{"formula": "huntite-type GdFe3(BO3)4", "xc": "PBE+U", "a-axis lattice constant [Å]": 9.655, "c [Å]": 7.712, "measured": "a = 9.52, c = 7.544 Å (297 K, diffraction)"}
{"formula": "SrMg3SiN4", "sg": "I4_1/a, No. 88", "xc": "HSEsol", "a-axis lattice constant [Å]": 11.438, "c [Å]": 13.452, "measured": "a = 11.495, c = 13.512 Å (293 K, diffraction)"}
{"formula": "K2Mo2O7", "sg": "P-1, No. 2", "xc": "PBE0", "a-axis lattice constant [Å]": 7.031, "unit cell dimension b [Å]": 7.301, "c [Å]": 7.650, "α [°]": 81.43, "angle between the a and c axes [°]": 69.25, "lattice angle γ [°]": 86.09}
{"formula": "Tl4Ta2S11", "sg": "P-1, No. 2", "xc": "revPBE", "remark": "it relaxed far from the starting structure", "a-axis lattice constant [Å]": 8.911, "unit cell dimension b [Å]": 9.855, "c [Å]": 13.828, "α [°]": 73.78, "angle between the a and c axes [°]": 87.97, "lattice angle γ [°]": 83.63}
{"formula": "BaV2O6·H2O", "sg": "P2_12_12_1, No. 19", "xc": "vdW-DF2", "a-axis lattice constant [Å]": 7.528, "unit cell dimension b [Å]": 9.172, "c [Å]": 10.144}
{"formula": "rhombohedral Sb", "sg": "R-3m, No. 166", "xc": "HSEsol", "a-axis lattice constant [Å]": 4.290, "c [Å]": 11.256, "measured": "a = 4.307, c = 11.273 Å (A7, 299 K)"}
{"formula": "Mn15Si26", "sg": "I-42d, No. 122", "xc": "rVV10", "a-axis lattice constant [Å]": 5.512, "c [Å]": 65.314, "measured": "a = 5.525 Å (298 K)"}
{"formula": "clathrate-I Ba4Cu3Ge20", "xc": "HSEsol", "a-axis lattice constant [Å]": 10.599, "measured": "a = 10.676 Å (diffraction)"}
{"formula": "URu2Si2", "sg": "I4/mmm, No. 139", "xc": "HSEsol", "a-axis lattice constant [Å]": 4.128, "c [Å]": 9.450, "measured": "a = 4.124, c = 9.582 Å (body-centred tetragonal)"}
{"formula": "LiCu3TiS4", "sg": "P-43m, No. 215", "xc": "HSEsol", "a-axis lattice constant [Å]": 5.451, "measured": "a = 5.506 Å (single crystal, 293 K, single-crystal X-ray diffraction)"}
{"formula": "LuAu2", "sg": "I4/mmm, No. 139", "xc": "GGA-PBEsol", "a-axis lattice constant [Å]": 3.616, "c [Å]": 8.843, "measured": "a = 3.623, c = 8.875 Å (MoSi2 type)"}
{"formula": "Ba(IO3)2·H2O", "sg": "C2/c, No. 15", "xc": "r2SCAN+D4", "a-axis lattice constant [Å]": 13.136, "unit cell dimension b [Å]": 7.947, "c [Å]": 9.001, "angle between the a and c axes [°]": 131.29, "measured": "b = 7.981 Å (single crystal, 295 K, single-crystal X-ray diffraction, on the paper's own axes)"}
{"formula": "graphite (C)", "sg": "P6_3/mmc, No. 194", "xc": "MS2", "a-axis lattice constant [Å]": 2.454, "c [Å]": 7.185, "measured": "a = 2.461, c = 6.707 Å (graphite (A9))"}
{"formula": "CsCl-type TmCd", "sg": "Pm-3m", "xc": "rev-vdW-DF2", "a-axis lattice constant [Å]": 3.658, "measured": "a = 3.66 Å"}
{"formula": "Dy2S3", "sg": "Pnma, No. 62", "xc": "r2SCAN+D3", "a-axis lattice constant [Å]": 7.252, "unit cell dimension b [Å]": 3.859, "c [Å]": 15.080, "measured": "a = 7.284, b = 3.881, c = 15.143 Å (diffraction, on the paper's own axes)"}
{"formula": "CsSbS2", "sg": "P21/c", "xc": "GGA-PBEsol", "a-axis lattice constant [Å]": 7.476, "unit cell dimension b [Å]": 9.719, "c [Å]": 7.124, "angle between the a and c axes [°]": 102.70, "measured": "a = 7.715, c = 7.059 Å (structure determination, on the paper's own axes)"}
{"formula": "cubic Laves phase LaAl2", "xc": "revPBE+D3", "a-axis lattice constant [Å]": 7.997, "measured": "a = 8.18 Å (C15 (Cu2Mg type), diffraction)"}
{"formula": "Pt2B", "sg": "P6_3/mmc, No. 194", "xc": "SCAN", "a-axis lattice constant [Å]": 2.910, "c [Å]": 10.262}
{"formula": "eta-AuSn4", "sg": "Ccce", "xc": "revPBE", "a-axis lattice constant [Å]": 6.725, "unit cell dimension b [Å]": 11.984, "c [Å]": 6.685, "measured": "a = 6.547, b = 11.757, c = 6.496 Å (X-ray diffraction, on the paper's own axes)"}
{"formula": "La4InSbS9", "sg": "P4_12_12, No. 92", "xc": "r²SCAN", "a-axis lattice constant [Å]": 10.360, "c [Å]": 28.413, "measured": "a = 10.273, c = 28.312 Å (293 K, diffraction)"}
{"formula": "chalcopyrite ZnGeAs2", "xc": "GGA-PBE", "a-axis lattice constant [Å]": 5.754, "c [Å]": 11.370, "measured": "a = 5.67 Å (chalcopyrite, X-ray diffraction)"}
{"formula": "hexagonal Laves phase CaMg2", "xc": "LAK", "a-axis lattice constant [Å]": 6.230, "c [Å]": 10.014, "measured": "a = 6.23, c = 10.12 Å (C14)"}
{"formula": "Ba3GeS5", "sg": "Pnma, No. 62", "xc": "BEEF-vdW", "a-axis lattice constant [Å]": 12.235, "unit cell dimension b [Å]": 9.653, "c [Å]": 8.795, "measured": "a = 12.053, b = 9.55, c = 8.598 Å (296 K, diffraction, on the paper's own axes)"}
{"formula": "MnGa4", "sg": "Im-3m, No. 229", "xc": "PBE0", "a-axis lattice constant [Å]": 5.641, "measured": "a = 5.596 Å (cubic PtHg4 type, 300 K, powder X-ray diffraction)"}